Ag$_{2}$In$_{2}$SeS$_{3}$ (#5) / r2SCAN / polycrystalline shear wave velocity: 1.693 km/s / Debye temperature from elastic wave velocities: 193.6 K
Mn$_{2}$ZnS$_{3}$ (#15) / PET-OMat-S (machine-learned potential) (remark: not the ground state) / polycrystalline shear wave velocity: 2.980 km/s / Debye temperature from elastic wave velocities: 381.4 K
InAlPSb (#25) / LDA / polycrystalline shear wave velocity: 2.614 km/s / Debye temperature from elastic wave velocities: 291.6 K
YLuSi$_{2}$O$_{7}$ (#5) / PBEsol / polycrystalline shear wave velocity: 3.491 km/s / Debye temperature from elastic wave velocities: 497.9 K
WO$_{3}$ (#129) / PBE / polycrystalline shear wave velocity: 3.657 km/s / Debye temperature from elastic wave velocities: 497.6 K [measured: WO3 (phase not stated): Debye temperature 380 K (1 to 55 K, calorimetric, heat capacity)]
Al$_{3}$P$_{2}$As (#156) / LDA / polycrystalline shear wave velocity: 4.025 km/s / Debye temperature from elastic wave velocities: 484.9 K
Al4PAs3 (Pmm2) / PBEsol / polycrystalline shear wave velocity: 3.475 km/s / Debye temperature from elastic wave velocities: 409.0 K
Ge$_{5}$Si$_{9}$ (#160) / PBE / polycrystalline shear wave velocity: 4.116 km/s / Debye temperature from elastic wave velocities: 486.6 K
CuRhAl (Pmmm) / PBEsol / polycrystalline shear wave velocity: 2.796 km/s / Debye temperature from elastic wave velocities: 372.6 K
face-centered cubic Ag / PBEsol / polycrystalline shear wave velocity: 1.831 km/s / Debye temperature from elastic wave velocities: 240.5 K [measured: transverse speed of sound 1610 m/s (298 K), Debye temperature 220 K (approximate value)]
ZrS$_{2}$ (#29) / PBEsol / polycrystalline shear wave velocity: 3.081 km/s / Debye temperature from elastic wave velocities: 381.3 K
3C-SiC (#216) / PET-OMAD-S (machine-learned potential) / polycrystalline shear wave velocity: 7.343 km/s / Debye temperature from elastic wave velocities: 1105 K [measured: Debye temperature 1200 K (3C, 300 K); SiC (phase not stated): transverse speed of sound 7640 m/s (ceramic, density 3.1 g/cm3, acoustic microscopy pulse echo)]
Al$_{2}$PAs (#160) / PBEsol / polycrystalline shear wave velocity: 3.720 km/s / Debye temperature from elastic wave velocities: 442.6 K
Al$_{3}$SbPAs (#156) / PBE / polycrystalline shear wave velocity: 3.268 km/s / Debye temperature from elastic wave velocities: 371.2 K
Ga$_{4}$P$_{3}$As (#38) / r²SCAN+D4 / polycrystalline shear wave velocity: 3.522 km/s / Debye temperature from elastic wave velocities: 423.8 K
body-centered cubic Nb / PBEsol (remark: doubtful) / polycrystalline shear wave velocity: 1.941 km/s / Debye temperature from elastic wave velocities: 252.6 K [measured: transverse speed of sound 2092 m/s (293 K), Debye temperature 275 K (low-temperature value)]
GeSnO$_{4}$ (#65) / PBE / polycrystalline shear wave velocity: 4.005 km/s / Debye temperature from elastic wave velocities: 595.3 K
diamond-cubic Ge / PBE / polycrystalline shear wave velocity: 2.962 km/s / Debye temperature from elastic wave velocities: 333.9 K [measured: transverse speed of sound 3.207 km/s (cubic, 0 K), Debye temperature 362 K (below 4 K)]
MnZn$_{3}$ (#221) / PBEsol (remark: not the ground state) / polycrystalline shear wave velocity: 2.736 km/s / Debye temperature from elastic wave velocities: 384.6 K
AlGaB$_{2}$As$_{4}$ (#111) / WC / polycrystalline shear wave velocity: 3.615 km/s / Debye temperature from elastic wave velocities: 454.9 K
ScInN$_{2}$ (#47) / PET-MAD-S 1.6 (machine-learned potential) / polycrystalline shear wave velocity: 4.342 km/s / Debye temperature from elastic wave velocities: 627.9 K
PaN (#194) / r2SCAN / polycrystalline shear wave velocity: 2.121 km/s / Debye temperature from elastic wave velocities: 286.3 K
beta-Sn$_{3}$N$_{4}$ / MACE-MPA-0 (machine-learned potential) / polycrystalline shear wave velocity: 2.527 km/s / Debye temperature from elastic wave velocities: 329.4 K
delta-WN (P-6m2) / PBE / polycrystalline shear wave velocity: 3.222 km/s / Debye temperature from elastic wave velocities: 494.0 K
RuCoAl$_{2}$ (#107) / MACE-MPA-0 (machine-learned potential) / polycrystalline shear wave velocity: 4.107 km/s / Debye temperature from elastic wave velocities: 581.7 K
TaNb$_{2}$W$_{3}$ (#12) / PET-OMat-S (machine-learned potential) / polycrystalline shear wave velocity: 2.120 km/s / Debye temperature from elastic wave velocities: 275.9 K
Mg$_{2}$SnO$_{4}$ (#55) / r2SCAN / polycrystalline shear wave velocity: 4.263 km/s / Debye temperature from elastic wave velocities: 631.6 K [measured: Mg2SnO4 (spinel, Fd-3m): transverse speed of sound 3.91 km/s (polycrystal)]
W2MoCrC4 (Cm) / PET-OMat-S (machine-learned potential) / polycrystalline shear wave velocity: 4.528 km/s / Debye temperature from elastic wave velocities: 691.8 K
WRe (#65) / PBE / polycrystalline shear wave velocity: 2.660 km/s / Debye temperature from elastic wave velocities: 355.0 K [measured: W0.50Re0.50 (alloy, D8b (sigma), P42/mnm): Debye temperature 327 K (calorimetric, low-temperature limit)]
hexagonal close-packed Mg / LDA / polycrystalline shear wave velocity: 3.530 km/s / Debye temperature from elastic wave velocities: 420.2 K [measured: transverse speed of sound 3.05 km/s (polycrystal, 295 K), Debye temperature 330 K (average value)]
In$_{3}$PAs$_{2}$ (#119) / r2SCAN / polycrystalline shear wave velocity: 2.421 km/s / Debye temperature from elastic wave velocities: 266.3 K
In2AuSb3 (Cm), Cm order / PET-OMat-S (machine-learned potential) / polycrystalline shear wave velocity: 0.906 km/s / Debye temperature from elastic wave velocities: 94.50 K